Simulation summary

formula; symmetry; system; method; remark; result; measured
osarsite (OsAsS); -; -; DFT (r2SCAN); -; formation energy per atom -0.44 eV/atom; -
PtCr₂O₈; C2/m; -; r²SCAN+rVV10; -; magnetic moment 0.00 μB/atom; -
TbH₂Br; R3̄m; -; DFT (r2SCAN); -; "electron density-of-states effective mass 2.65 m_0; density of states effective mass of holes mdh 0.66 m_0; minimum energy separation to the next conduction band for states near the CBM 0.38 eV; minimum directional electron effective mass 0.72 m_0; heaviest principal electron mass 1.03 m_0; energy separation between the CBM and the opposite-spin conduction band edge 0.00 eV"; -
Mg₂InN; P6₃/mmc; neutral V_In defect, in the indium-rich limit; DFT (r2SCAN); -; formation energy 0.44 eV; -
CrB-type YGe(111) slab; -; -; DFT (r2SCAN); -; E_vac − EF 3.74 eV; -
YRh2Si; P63/mmc; -; r²SCAN+rVV10; -; "crystallographic density Dx 8.19 g/cm^3; energy relative to the most stable decomposition products 9 meV atom⁻¹; atomization energy per atom 6.28 eV/atom; density of states at the Fermi level 0.33 per eV per atom"; -
tetragonal Nb₄N₃(100) slab; -; -; DFT (r2SCAN); -; specific surface energy 1.76 J/m2; -
Rb₂NiO₂; I4/mmm; -; r²SCAN+rVV10; -; formation energy per atom -1.32 eV/atom; -
Hf₂NiAl₃(112̄0) slab; R3̄m; spin-paired calculation; DFT (r2SCAN); -; specific surface energy 2.07 J/m2; -
La₇BiInAl₇O₂₄; P1; -; r²SCANh; -; formation energy per atom -3.34 eV/atom; -
dicobalt nitride (Co₂N); Pnnm; dilute Sn dopant; DFT (r2SCAN); -; "E_sol(Sn_Co) 2.76 eV; E_sol(Sn_Co) at the solubility limit 2.76 eV; misfit volume of substitutional tin on the cobalt sublattice 11.7 Å3"; -
CaCuGe3; Cmmm; (131) surface; RPBE; on (131), N next to Ca, H to Ge; RPBE dissociative adsorption energy of NH₃ (adjacent fragments) 0.27 eV; -
ZnIn₂SnO₆; R3; -; DFT (r2SCAN); -; "crystallographic density Dx 7.02 g/cm^3; energy relative to the most stable decomposition products 40 meV atom⁻¹; atomization energy per atom 4.40 eV/atom"; -
MnCoB3; Cmcm; (131) surface; RPBE; -; "Ead of H using RPBE -0.29 eV; Ead of Cl using RPBE -0.53 eV; RPBE adsorption energy difference E_ads(H) − E_ads(Cl) 0.24 eV"; -
BaCuZn₂(112) slab; Cmcm; -; DFT (r2SCAN); -; E_vac − EF 2.81 eV; -
HfZrO(011̄1) slab; P3m1; -; DFT (r2SCAN); -; specific surface energy 1.71 J/m2; -
Zn₂GeTe₄; I4̄2m; neutral V_Te defect, in the tellurium-rich limit; r²SCAN+rVV10; -; formation energy 1.81 eV; -
ScPt₂; I4₁/amd; -; DFT (r2SCAN); -; formation energy per atom -1.22 eV/atom; -
cubic dicalcium germanide; -; -; DFT (r2SCAN); -; "crystallographic density Dx 2.75 g/cm^3; energy relative to the most stable decomposition products -75 meV atom⁻¹; atomization energy per atom 3.41 eV/atom"; -
Hf3ZrO; Cm; (201) surface; DFT (r2SCAN); -; specific surface energy 2.04 J/m2; -
SrPbGeO₄; P2₁2₁2₁; -; DD-RSH-CAM with spin-orbit coupling; -; theoretical band-gap energy 5.65 eV; -
Y5UN6; C2/m; -; DFT (r2SCAN); the magnetic order is undecided; magnetic moment 0.09 μB/atom; -
Ti₆Co₅; Cmmm; -; DFT (r2SCAN); -; "shear modulus μ 69 GPa; elastic modulus 179 GPa"; -
bismuth zinc oxyborate (Bi₂ZnB₂O₇); Pba2; -; DFT (r2SCAN); -; cell volume per atom 12.2 Å3/atom; volume 12.13 Å³/atom (293 K, diffraction)